Calculated properties

When CuZnO2 in P3m1 is calculated with r2SCAN+D4, the density of states within about 0.4 eV of the Fermi level is 0.684 states/eV per atom.
When AlB2Sb3 in P-6m2 is calculated with r2SCAN, the density of states within about 0.4 eV of the Fermi level is 0.308 states/eV per atom.
When NbMoN2 in P-3m1 is calculated with r2SCAN, the density of states within about 0.4 eV of the Fermi level is 0.411 states/eV per atom.
When ScMn6Sn6 in P6/mmm ((0001)-layered antiferromagnetic order) is calculated with r2SCAN, the density of states within about 0.4 eV of the Fermi level is 0.610 states/eV per atom and the largest spin moment on one atom is 2.835 μB. In experiments on ScMn6Sn6 (P6/mmm), the ordered moment is 2.15 μB (powder, for Mn, 2 K, neutron diffraction).
We ran r2SCAN on Nb3AlC2 in P63/mmc and found that its density of states within about 0.4 eV of the Fermi level is 0.267 states/eV per atom, its shear modulus (Hill average) is 145.4 GPa, its Young's modulus (Hill average) is 355.0 GPa, its elastic constant C11 is 405.3 GPa, its elastic constant C12 is 107.0 GPa and its elastic constant C13 is 131.6 GPa.
We ran AM05 on Hf5Ge3 in P63/mcm (biaxially strained by -1.5% in the (10-10) plane) and found that its density of states within about 0.4 eV of the Fermi level is 0.476 states/eV per atom.
When WMo6C7 in P-6m2 (biaxially strained by +1.6% in the (11-20) plane) is calculated with TPSS, the density of states within about 0.4 eV of the Fermi level is 0.214 states/eV per atom.
When Ga2ScB3As6 in P3m1 is calculated with rev-vdW-DF2, the density of states within about 0.4 eV of the Fermi level is 0.486 states/eV per atom.
When Mo3ReS6Se2 in Cm ([100]–[010] shear strain: +1.5%) is calculated with optB88-vdW, the density of states within about 0.4 eV of the Fermi level is 0.280 states/eV per atom.
When AlCu in R-3m is calculated with PBEsol, the density of states within about 0.4 eV of the Fermi level is 0.329 states/eV per atom.
When Li4NbCu3O8 in C2/m (biaxially strained by +3% in the (001) plane) is calculated with PBEsol (remark: doubtful), the density of states within about 0.4 eV of the Fermi level is 0.307 states/eV per atom, the largest spin moment on one atom is 0.738 μB and the energy relative to the unstrained cell is 11.30 meV/atom.
We ran r2SCAN on Ta4O5S5 in P-1 and found that its density of states within about 0.4 eV of the Fermi level is 0.161 states/eV per atom.
We ran WC on W3MoSi8 in P2/m and found that its density of states within about 0.4 eV of the Fermi level is 0.132 states/eV per atom.
We ran PBE on In4Au3P7 in R3m and found that its density of states within about 0.4 eV of the Fermi level is 0.448 states/eV per atom.
We ran PBEsol on Na5LiSe6 in P-62m (under an applied pressure of 4.5 GPa) (remark: doubtful: the k-mesh, or the interpolation on it, may be too coarse) and found that its density of states within about 0.4 eV of the Fermi level is 0.309 states/eV per atom.
We ran PBE+D3(BJ) on Hf2Ta2TiSe10 in P3m1 (biaxially strained by +1.5% in the (0001) plane, cell otherwise fixed) and found that its density of states within about 0.4 eV of the Fermi level is 0.360 states/eV per atom, its energy relative to the unstrained cell is 4.217 meV/atom and its mean in-plane stress, positive in tension is 2.062 GPa.
When Ta3AlC2 MAX phase (uniaxially strained by +1% along [0001]) is calculated with PBEsol, the density of states within about 0.4 eV of the Fermi level is 0.191 states/eV per atom, the energy relative to the unstrained cell is 1.129 meV/atom and the uniaxial stress, positive in tension is 3.236 GPa.
When Nb4WSi in P4/mcc (on the lattice of Nb4FeSi) is calculated with PBEsol, the density of states within about 0.4 eV of the Fermi level is 0.941 states/eV per atom.
We ran LDA on MnZn in Pm-3m (remark: not the ground state; doubtful) and found that its density of states within about 0.4 eV of the Fermi level is 0.829 states/eV per atom.
We ran PBE on Ru2CoNiSi8 in P4mm (under an applied pressure of 12 GPa) and found that its density of states within about 0.4 eV of the Fermi level is 0.379 states/eV per atom.
We ran AM05 on NbW in R-3m and found that its density of states within about 0.4 eV of the Fermi level is 0.690 states/eV per atom.
We ran PBEsol on RuCo3Si8 in R-3m and found that its density of states within about 0.4 eV of the Fermi level is 0.365 states/eV per atom.
When HfTaFe4 in P63mc (biaxially strained by +1.5% in the (0001) plane) is calculated with PBEsol, the density of states within about 0.4 eV of the Fermi level is 1.057 states/eV per atom, the spin polarisation near the Fermi level is -8.04 % and the largest spin moment on one atom is 1.817 μB.
When Ti8Si5Ge3 in C2/m (-3% biaxial strain in the (100) plane) is calculated with PBE (remark: doubtful: the average over energy may be far from the value at the Fermi level itself, and can even change the other way), the density of states within about 0.4 eV of the Fermi level is 0.550 states/eV per atom.
When YRu4Al8 in I4/mmm is calculated with LDA, the density of states within about 0.4 eV of the Fermi level is 0.713 states/eV per atom.
We ran PBE+D3 on SiGe5Sb8 in Pm and found that its density of states within about 0.4 eV of the Fermi level is 0.308 states/eV per atom.
We ran PBE on Hf5NbC3N3 in P3m1 (biaxially strained by +0.5% in the (0001) plane) and found that its density of states within about 0.4 eV of the Fermi level is 0.258 states/eV per atom, its energy relative to the unstrained cell is 0.884 meV/atom and its mean in-plane stress, positive in tension is 2.580 GPa.
We ran WC on Hf8Mo4CN3 in P-3m1 and found that its density of states within about 0.4 eV of the Fermi level is 0.867 states/eV per atom.
When MnP-type iron monoarsenide is calculated with PBE (remark: doubtful: the average over energy may be far from the value at the Fermi level itself, and can even change the other way), the density of states within about 0.4 eV of the Fermi level is 0.584 states/eV per atom.
When PtMoS4 in Imma is calculated with PBEsol, the density of states within about 0.4 eV of the Fermi level is 0.560 states/eV per atom.
When HfZr2NbO8 in Amm2 is calculated with PBE (remark: doubtful: a missing or small moment may come from starting with too little spin, or none), the density of states within about 0.4 eV of the Fermi level is 0.300 states/eV per atom.
When Pb3SnC2 in P-3m1 is calculated with r2SCAN, the density of states within about 0.4 eV of the Fermi level is 0.390 states/eV per atom.